{"compound": "monoclinic Cd3HgCl5Br3", "space_group": "#8", "method": "HSE06@PBE", "calculated band gap [eV]": 3.5}
{"compound": "orthorhombic CrFe2", "space_group": "#69", "method": "DFT-PBEsol", "remark": "not the ground state", "calculated band gap [eV]": 0.0}
{"compound": "InGa2As3", "space_group": "Imm2", "system": "(100) surface, 4.1 Å film", "method": "DFT-PBEsol", "calculated band gap [eV]": 1.5}
{"compound": "2H-tungsten ditelluride", "system": "sheet, 3 layers", "method": "HSE06@PBE", "calculated band gap [eV]": 1.2, "measured": "WTe2 (1T', 6-layer polytype): band gap 0.06 eV (quantum spin Hall monolayer on bilayer graphene/6H-SiC, ARPES)"}
{"compound": "monoclinic Si5C3Ge2", "space_group": "#5", "system": "(100) facet, 3.8 Å film", "method": "DFT-PBEsol", "remark": "doubtful: the cells may differ in a second way, such as a distortion that only some of them made, so their differences needn't come from the stated change", "calculated band gap [eV]": 0.0}
{"compound": "monoclinic AlGaO3", "space_group": "C2/m", "method": "HSE06@PBE", "calculated band gap [eV]": 5.2, "measured": "AlGaO3 (alloy, R-3c): band gap 6.45 eV (film, XPS energy-loss onset)"}
{"compound": "monoclinic Mg4ZnCdO6", "space_group": "#6", "method": "vdW-DF", "calculated band gap [eV]": 2.3}
{"compound": "GeSnO4", "space_group": "P21/c", "method": "MS2", "calculated band gap [eV]": 1.1}
{"compound": "rhombohedral IGZO", "space_group": "#160", "method": "DFT-PBE", "calculated band gap [eV]": 1.2, "measured": "InGaZnO4 (R-3m): band gap 3.5 eV (single crystal)"}
{"compound": "monoclinic NbWSi4", "space_group": "#12", "method": "DFT-PBEsol", "calculated band gap [eV]": 0.0}
{"compound": "zinc-blende SnGe", "system": "(110) facet, 4.3 Å film, hydrogen-capped", "method": "DFT-r2SCAN", "calculated band gap [eV]": 1.8}
{"compound": "orthorhombic YSc2In2N5", "space_group": "#71", "method": "DFT-PBE", "calculated band gap [eV]": 1.1}
{"compound": "monoclinic V2W2S7Se", "space_group": "#6", "method": "optB88-vdW", "calculated band gap [eV]": 0.0}
{"compound": "wurtzite aluminum phosphide", "system": "(10-10) facet, 10.0 Å film", "method": "DFT (LDA)", "calculated band gap [eV]": 1.8, "measured": "bulk AlP (zincblende, F-43m): band gap 2.45 eV (298 K, indirect)"}
{"compound": "trigonal GaAlPSb", "space_group": "#156", "system": "(11-20) facet, 8.2 Å film", "method": "DFT-HSE06", "calculated band gap [eV]": 1.8}
{"compound": "CuPt-ordered In2PAs", "space_group": "#160", "system": "(11-20) facet, 6.3 Å film", "method": "DFT-PBE", "calculated band gap [eV]": 0.5}
{"compound": "trigonal LuCuNI", "space_group": "#156", "system": "(11-20) facet, 5.6 Å film", "method": "HSEsol", "calculated band gap [eV]": 2.0}
{"compound": "cubic antiperovskite Ca3GeO", "method": "HSEsol", "calculated band gap [eV]": 0.5, "measured": "Ca3GeO (Imma): band gap 0.8 eV (powder, diffuse reflectance)"}
{"compound": "tetragonal W3Mo2", "space_group": "#139", "system": "(110) facet, 8.9 Å film", "method": "DFT-PBE", "calculated band gap [eV]": 0.0}
{"compound": "w-boron nitride", "space_group": "#186", "system": "(11-20) facet, 5.1 Å film", "method": "HSE06@PBE", "calculated band gap [eV]": 5.4, "measured": "bulk BN (hexagonal, P63/mmc): band gap 5.95 eV (single crystal, direct)"}
{"compound": "hexagonal Cs2TiPCl", "space_group": "#187", "system": "(11-20) facet, 6.4 Å film", "method": "DFT-HSE06", "calculated band gap [eV]": 1.4}
{"compound": "Pt3Se2S4", "system": "sheet", "method": "PW91", "calculated band gap [eV]": 1.6}
{"compound": "rhombohedral WTi3C4", "space_group": "#166", "method": "DFT-PBE", "calculated band gap [eV]": 0.0}
{"compound": "Pt4SeS7", "space_group": "P3m1", "method": "DFT-r2SCAN", "remark": "doubtful: so small a gap may close between the k-points", "calculated band gap [eV]": 0.1}